First-principles data

When RaPbSn (P3m1) is calculated with DFT (r2SCAN), the heat of formation is -0.58 eV atom⁻¹.
We ran r2SCAN+rVV10 on C<sub>16</sub>H<sub>13</sub>N<sub>3</sub> (P-1) and found that its elastic modulus c<sub>11</sub> is 17.9 GPa, its elastic modulus c<sub>12</sub> is 5.4 GPa, its elastic modulus c<sub>13</sub> is 9.0 GPa, its elastic modulus c<sub>22</sub> is 32.6 GPa, its elastic modulus c<sub>23</sub> is 6.8 GPa and its elastic modulus c<sub>33</sub> is 29.8 GPa.
We ran r2SCAN+rVV10 on Rb4CePa3S12 (Im-3m) and found that its Rb 4p electron count per atom (filled states) is 6.0, its occupied Rb 4p band centre relative to E<sub>F</sub> is -9.98 eV, its Ce 5d electron count per atom (filled states) is 2.2, its Ce 4f electron count per atom (filled states) is 1.0, its occupied Ce 4f band centre relative to E<sub>F</sub> is -1.03 eV and its Pa 6d electron count per atom (filled states) is 2.8.
We ran DFT (r2SCAN) on La3Pt4Ga7 (C2/m) and found that its elastic modulus c<sub>44</sub> is 34.7 GPa, its elastic modulus c<sub>55</sub> is 30.3 GPa, its elastic modulus c<sub>66</sub> is 28.2 GPa, its elastic modulus c<sub>15</sub> is -1.9 GPa, its elastic modulus c<sub>25</sub> is -14.6 GPa and its elastic modulus c<sub>35</sub> is 1.2 GPa.
When BaSrSi4 (C2221) is calculated with DFT (r2SCAN), the Sr NQCC (absolute value) is 18.2 MHz and the highest nuclear quadrupole resonance frequency of strontium is 3.03 MHz.
We ran DFT (r2SCAN) on Zr<sub>4</sub>Bi<sub>3</sub> (I-43d) and found that its interband ε<sub>2</sub> at 3 eV is 12 and its interband ε<sub>2</sub> at 5 eV is 12.
When C30H40CoN6 (P-1) is calculated with r2SCAN+rVV10, the magnetization M is 0.01 Bohr magnetons per atom.
We ran DFT (r2SCAN) on Ti<sub>8</sub>MnSi<sub>2</sub> (Immm) and found that its magnetization M is 0.00 Bohr magnetons per atom.
When SrB2Br8 (C2/c) is calculated with r2SCAN+rVV10, the heat of formation is -1.04 eV atom⁻¹.
We ran DFT (r2SCAN) on CrRuAs<sub>2</sub> (Pmn2<sub>1</sub>) and found that its average QTAIM atomic volume of Cr is 10.5 Å³, its average QTAIM atomic volume of Ru is 15.9 Å³ and its average QTAIM atomic volume of As is 17.9 Å³.
When C20H20MnN6O10 (P-1) is calculated with hybrid DFT (HSE06), the calculated energy gap is 1.78 eV.
We ran r2SCAN+U on CoFeO(PO<sub>4</sub>) (Pnma) and found that its m<sub>e</sub>* (DOS) is 24 m_0, its 300 K effective density of conduction-band states N<sub>C</sub> is 2.9e+21 cm^-3, its energy separation to the next conduction band of the same spin is 0.00 eV, its m<sub>h</sub>* is 7.6 m_0, its density of states effective mass of holes is 12 m_0 and its valence-band effective DOS at room temperature is 9.9e+20 cm^-3.
When CsSrHgI<sub>5</sub> (C2/c) is calculated with r2SCAN+rVV10, the heat of formation is -1.27 eV atom⁻¹.
We ran DFT (r2SCAN) on LiPbBiF<sub>8</sub> (I-4) and found that its m<sub>h</sub>* (ab plane) is 9.2 m_0 and its hole mass parallel to the c-axis is 1.7 m_0.
When ScRh<sub>6</sub>As<sub>4</sub> (P-6m2) is calculated with DFT (r2SCAN), the Fermi-level DOS projected onto Sc 3d orbitals (per eV per Sc atom) is 0.65, the Fermi-level DOS projected onto Rh 4d orbitals (per eV per Rh atom) is 0.59, the Fermi-level DOS projected onto As 4s orbitals (per eV per As atom) is 0.023 and the Fermi-level DOS projected onto As 4p orbitals (per eV per As atom) is 0.25.
When Ag5Sb4 (I4/mmm) is calculated with DFT (r2SCAN), the ε′(633 nm) is -11 and the imaginary part of the dielectric function at 633 nm is 23.
When PtPuBr<sub>6</sub> (C2/m) is calculated with r2SCAN+rVV10, the average volume per atom is 31.1 Å³ per atom.
When Rb<sub>2</sub>TlPaTe<sub>4</sub> (P2/m) is calculated with r2SCAN+rVV10 shifted to the HSE06 gap, the calculated onset energy in excess of the band gap E<sub>g</sub> is 0.53 eV, the threshold energy for direct absorption of 10 per micrometer is 2.18 eV, the linear absorption coefficient (direct transitions, 589 nm) is 5.1 per μm and the maximum theoretical PV efficiency for a 0.5-micrometer-thick absorber (direct absorption only) is 18.6 %.
We ran r2SCAN+rVV10 on C<sub>10</sub>H<sub>7</sub>FN<sub>2</sub>O<sub>2</sub> (P2<sub>1</sub>) and found that its theoretical density is 1.61 g cm⁻³.
When BaAg<sub>2</sub>SiTe<sub>2</sub>S<sub>2</sub> (C2) is calculated with r2SCAN+rVV10, the average volume per atom is 26.7 Å³ per atom.
We ran r2SCAN+U on TaVO<sub>4</sub> (Cmmm) and found that its heat of formation is -2.92 eV atom⁻¹.
When CaCuW2O8 (P-1) is calculated with r2SCAN shifted to the HSE06 gap, the index of refraction at 589 nm for light polarized 16° from the c-axis is 1.96, the refractive index at 589 nm in a direction 19° from the a axis is 2.14 and the principal refractive index at 589 nm approximately along b* is 2.21.
When Y<sub>3</sub>Sc<sub>2</sub>Mg<sub>3</sub> (Immm) is calculated with DFT (r2SCAN), the resistivity–mean free path product along the worst axis is 36.2 ×10⁻¹⁶ Ω m² and the spin polarization P of the electric current is -6 %.
When Ba<sub>2</sub>SrTaO<sub>6</sub> (P2<sub>1</sub>/c) is calculated with DFT (r2SCAN), the B<sub>0</sub> is 103 GPa.
We ran r2SCAN+U on CdVO<sub>3</sub> (Pnma) and found that its magnetic Curie temperature is 33 K, its T<sub>ord</sub> (mean field) is 65 K, its Curie-Weiss temperature θ<sub>CW</sub> is 65 K, its magnon bandwidth is 59 meV, its spin wave stiffness D is 50 meV Å² and its micromagnetic exchange stiffness is 0.30 pJ/m. Experiment gives CdVO3 (Pnma) a Curie temperature of 24 K and a Curie-Weiss temperature of 46 K (from the magnetic susceptibility, on a polycrystal).
We ran r2SCAN+U on Mg<sub>2</sub>FeWO<sub>6</sub> (P2<sub>1</sub>/c) and found that its V<sub>zz</sub> at the W nucleus is -7.21 ×10²¹ V/m² and its W-site field-gradient asymmetry parameter is 0.48.
We ran r2SCAN+U on NaFe<sub>2</sub>Mo<sub>2</sub>O<sub>8</sub>(OH)·H<sub>2</sub>O (Cm) and found that its heat of formation is -1.72 eV atom⁻¹.
We ran DFT (r2SCAN) on Mo<sub>3</sub>PtCuN (P2<sub>1</sub>3) and found that its N 2p electron count per atom (filled states) is 4.0 and its occupied N 2p band centre relative to E<sub>F</sub> is -6.37 eV.
We ran DFT (r2SCAN) on K3PH6 (Cmc21) and found that its m<sub>e</sub>*[001] is 0.82 m_0, its b-axis electron effective mass is 1.2 m_0 and its electron effective mass along [100] is 1.5 m_0.
We ran DFT (r2SCAN) on RbKZnSn (P2<sub>1</sub>/m) and found that its r2SCAN band gap before spin-orbit correction is 0.52 eV.
When C<sub>9</sub>H<sub>12</sub>ClCuN<sub>5</sub>O<sub>6</sub> (P-1) is calculated with r2SCAN+rVV10 shifted to the HSE06 gap, the threshold energy for direct absorption of 1 per micrometer is 3.69 eV, the calculated onset energy in excess of the band gap E<sub>g</sub> is 0.04 eV, the threshold energy for direct absorption of 10 per micrometer is 3.71 eV, the linear absorption coefficient (direct transitions, 589 nm) is 0.00 per μm and the maximum theoretical PV efficiency for a 0.5-micrometer-thick absorber (direct absorption only) is 0.6 %.
We ran r2SCAN+U on SrFe<sub>2</sub>(SO<sub>3</sub>)<sub>4</sub> (P2/m) and found that its rate of change of the band gap with pressure is 5.7 meV/GPa, its calculated volume deformation potential of the band gap a<sub>V</sub> is -0.29 eV, its calculated derivative of the smallest direct gap with respect to ln V is -0.50 eV, its d ln M/d ln V is 0.00 and its bulk modulus B is 51.8 GPa.